Task: estimate the the bands' velocities (r2SCAN, with PBEsol's spin-orbit correction) result for Pd5Ag2Au5 in P-4m2 (spin-orbit: if heavy).
Answer: ħω_p (r²SCAN) 4.23 eV

Task: estimate the Boltzmann equation in r2SCAN, with Mo's mass set to 183.8 result for AlMoO4 in C2/m (temperature: 300, mass of: Mo, mass: 183.8).
Answer: κ_l,avg (300 K, BTE, r2SCAN, mass of one element modified) 25.30 W/(m K), r2SCAN Boltzmann-transport lattice thermal conductivity κ_l along the best-conducting direction at room temperature after mass substitution on one element 35.02 W/(m K), lattice thermal conductivity along the least conductive direction at room temperature (BTE, r2SCAN, one element's atomic mass modified) 14.53 W/(m K), ratio of κ_ph along the most conductive direction to that along the least conductive at room temperature with one element assigned a different mass (Boltzmann transport, r²SCAN meta-GGA) 2.41, isotopically pure average lattice thermal conductivity at room temperature (r2SCAN, BTE, one element's mass changed) 26.84 W/(m K) and mean fractional linewidth ⟨Γ/ω⟩ at room temperature from the phonon BTE (r2SCAN, one element assigned a different mass) 1.05 %

Q: What does phonons alone in PBEsol, at 300 K give for PdPtSi in P-62m?
A: The electronic mean free path ℓ at room temperature is 12.4 nm.

Q: What does DFT-r2SCAN give for the (017) surface of Cr2BeSiB2 in Amm2 (no spin)?
A: The surface energy is 2.92 J/m^2.

Q: What does DFT-r2SCAN give for TiVPt4 in Pmmm?
A: The electrical resistivity due to phonon scattering at room temperature in the direction of highest conductivity, calculated with r²SCAN is 10.41 μΩ-cm, the ratio of the largest to the smallest principal resistivity calculated with r2SCAN is 5.44, the phonon-limited resistivity at 77 K from the Ziman formula (r2SCAN) is 2.96 μΩ-cm, the phonon-limited (1/ρ)(dρ/dT) at room temperature from r2SCAN is 0.362 % per K, the τ_Drude (300 K, r2SCAN) is 9.8 fs and the ħω_p (r²SCAN) is 5.18 eV.

When MgFe2O4 (Fd-3m) is measured, the bulk modulus is 170.5 GPa (spinel, 300 K, powder XRD equation of state).
Q: What does r2SCAN+U give for magnesium ferrite in Fd-3m?
A: The bulk modulus is 174 GPa.

Task: estimate the DFT-r2SCAN result for ordered CeTa1.5Nb1.5S6 in R32 (remark: the magnetic order is undecided).
Answer: magnetic moment 0.00 μB/atom

Q: What does r2SCANh give for Li2Sr4(O2)5 in C2/m (remark: without LO-TO splitting)?
A: The top zone-centre optical mode is 962 cm-1.

Task: estimate the r2SCAN, for one domain at 0 K result for Ba9La2Ti12O36 in P3m1.
Answer: unsigned longitudinal piezoelectric modulus d in the c direction 19.6 pC/N

Q: What does r2SCANh give for Zn2SnS4 in I-4 (remark: without LO-TO splitting)?
A: The top zone-centre optical mode is 365 cm-1.

Task: estimate the DFT-r2SCAN result for Mn2Co in I4/mmm.
Answer: max. atomic moment 3.41 μ_B, saturation magnetic polarisation J_s 0.00 T, Fermi-level spin polarization magnitude 0.00 % and magnetic energy difference ΔE = E_other − E_FM (lowest-energy other order) -180 meV per magnetic atom

Q: What does DFT-r2SCAN give for BaSrPH in P21/c?
A: The electronic contribution to the dielectric constant from r2SCAN is 6.18.

Task: estimate the r2SCAN+rVV10 result for Mg3Cd5Se16 in P1.
Answer: magnetic moment 0.00 μB/atom

Task: estimate the DFT-HSE06 result for CeMo2O8 in P-3m1.
Answer: computed lowest direct bandgap 3.69 eV

Q: What does DFT-r2SCAN give for Ni2GaAl2 in P3m1?
A: The E_f is -0.58 eV/atom.

Q: What does Meep, on r2SCAN give for Sr2AuSi3 in Fmmm?
A: The WGP extinction ratio at λ = 365 nm is 30.1 dB and the transmittance of the wire-grid polarizer at 365 nm is 65 %.